DFT-PBEsol gives a (10-10)-oriented surface of wurtzite GaP (10.0 Å film) a computed minimum direct band gap of 1.409 eV. Experimentally, GaP (P63mc) has a band gap of 2.19 eV (nanostructure, film, 10 K, photoluminescence excitation). DFT-PBE gives HfTiSi2C4 [P3m1] a computed minimum direct band gap of 1.067 eV. vdW-DF-cx gives a neutral F interstitial in rock-salt CsF [Fm-3m] (32-atom cell) a total spin moment per cell of 0.997 μ_B and a highest spin magnetic moment among all atomic sites of 0.256 μ_B. PBE0+D3(BJ) predicts that a (100) thin film of SrCaTi2O6 (about 8 Å thick) has a CBM depth below vacuum of 2.79 eV.